formula; symmetry; system; method; remark; calculated energy band gap [eV]; experiment
ZrS2; P21/c; +2.4% biaxial strain in the (001) plane; LDA; -; 0.6; unstrained ZrS2 (1T, P-3m1): band gap = 1.68 eV
TiCoSi; P-62m; +0.5% biaxial strain in the (0001) plane; r2SCAN; -; 0.0; -
Hf₂Pt₂Se₃S₅; -; two-dimensional structure; HSE06@PBE; -; 1.6; -
high quartz (SiO₂); -; -1% biaxial strain parallel to (11-20); PBEsol; -; 5.7; unstrained SiO2 (phase not stated): band gap = 9.0 eV (indirect)
YInSi2O7; C2; -2% uniaxial strain along [001]; HSE06@PBE; -; 5.2; -
orthorhombic GaAlB₂N₄; Amm2; uniaxial strain ∥ [100]: +1%; HSE06@PBE; -; 4.5; -
trigonal ordered Ge₀.₆₂₅Si₀.₃₇₅; P3m1; uniaxial ε_[1-100] = +3.6%, ε⊥ = 0; PBE0; doubtful: the step to a band edge, which was taken from another method's bands, may not hold here; 0.0; -
RbMgScN2; P-4m2; -; LDA; -; 1.5; -
cubic LaAlO3; Pm-3m; -; GW (G0W0 from PBE); -; 4.8; LaAlO3 (R-3c): band gap = 5.6 eV (single crystal, optical measurement)
rhombohedral ordered Ga₀.₈In₀.₂N; R-3m; +0.5% biaxial strain parallel to (0001); PBEsol; -; 0.4; Ga0.8In0.2N (alloy, P63mc): band gap = 2.58 eV (film, 51 nm, band-edge photoluminescence peak)
TiH2Br2; Cmmm; -; PBEsol; -; 0.3; -
orthorhombic HLuO₂; Pmn2₁; -; PBE0@PBE; -; 7.2; -
trigonal CdZnSeTe; P3m1; +1% biaxial strain parallel to (0001), zero out-of-plane strain; PBE; -; 0.0; -
B27 TiSi; -; -0.75% biaxial strain parallel to (001); PBE; -; 0.0; unstrained TiSi (Pnma): band gap = 0 eV (metallic, no gap)
skutterudite RhSb₃; -; +2.4% biaxial strain parallel to (001), zero out-of-plane strain; revTPSS; -; 0.0; -
GeSiO4; I41md; -; PBEsol; -; 2.5; -